Computed values

CaGa2Al2 (C2/m) by DFT (PBEsol) => formation enthalpy -0.3 eV/atom
MnCrTe2 (Imm2) by DFT-LDA (remark: doubtful: it includes the strain energy of another functional's geometry) => formation enthalpy 0.3 eV/atom
Ni2Pd2SiGe3 (Pm) by DFT (PBEsol) => formation enthalpy -0.4 eV/atom
PdZrHfP (P21/m) by PW91 => formation enthalpy -1.0 eV/atom
WTiO5 (I4mm) by DFT (PBEsol) (remark: doubtful: it includes the strain energy of another functional's geometry) => formation enthalpy -2.4 eV/atom
ZrW3Se4Te4 (P3m1) by PW91 (remark: doubtful: it includes the strain energy of another functional's geometry) => formation enthalpy -0.4 eV/atom
SnAu4Mg (F-43m) by rSCAN (remark: doubtful: it includes the strain energy of another functional's geometry) => formation enthalpy -0.1 eV/atom
Ni2Co3Mn3N2 (P4mm) by DFT (PBEsol) => formation enthalpy -0.1 eV/atom
RbKNiF4 (P4/mmm) by PBE+U => formation enthalpy -2.7 eV/atom
valentinite (Sb2O3) by DFT (PBE) (remark: doubtful: it includes the strain energy of another functional's geometry) => formation enthalpy -1.3 eV/atom [measured: formation enthalpy = -708.6 kJ/mol (valentinite, 298.15 K)]
rocksalt NbN by r2SCAN meta-GGA (remark: doubtful: it includes the strain energy of another functional's geometry) => formation enthalpy -1.1 eV/atom [measured: NbN (hexagonal): formation enthalpy = -55.9 kcal/mol (298 K)]
Cs2RbBr3 (I4/mmm) by DFT (PBEsol) => formation enthalpy -2.1 eV/atom
TiCu (R-3m) by r2SCAN meta-GGA => formation enthalpy 0.1 eV/atom [measured: TiCu (P4/nmm): formation enthalpy = -19.2 kJ/mol (powder, high-temperature calorimetry)]
Ga4B2N3Sb3 (Cm) by PBEsol+D3 (remark: doubtful: it includes the strain energy of another functional's geometry) => formation enthalpy 0.0 eV/atom
1T-TiSe2 by DFT-LDA (remark: doubtful: it includes the strain energy of another functional's geometry) => formation enthalpy -1.2 eV/atom
In2GaP3 (P3m1) by RPBE => formation enthalpy -0.3 eV/atom
Pt3S4Se2 (P-3m1) by PBE+D3(BJ) => formation enthalpy -0.4 eV/atom
AlTi3HfN3 (P-3m1) by DFT (PBE) (remark: doubtful: it includes the strain energy of another functional's geometry) => formation enthalpy -1.6 eV/atom
Co17Nd2B3 (R-3m) by DFT (PBE) => formation enthalpy 0.0 eV/atom
Pt8Bi2Te (P4/mmm) by SevenNet-0 (machine-learned potential) => formation enthalpy 0.0 eV/atom
VHfO4 (I-4m2) by optB88-vdW (remark: doubtful: it includes the strain energy of another functional's geometry) => formation enthalpy -3.2 eV/atom
cubic Laves phase Al2La (Fd-3m) by rSCAN => formation enthalpy -0.6 eV/atom [measured: formation enthalpy = -151 kJ/mol (cubic, 298 K)]
WMoN2 (P3m1) by RPBE (remark: doubtful: it includes the strain energy of another functional's geometry) => formation enthalpy -0.3 eV/atom
Hf6MoGa2 (P-62m) by DFT (PBEsol) => formation enthalpy -0.2 eV/atom